- scheelite-type barium molybdate(VI) [No. 88]: optB86b-vdW volume 16.6 Å³/atom; vs experiment: volume = 16.67 Å³/atom (298 K, diffraction)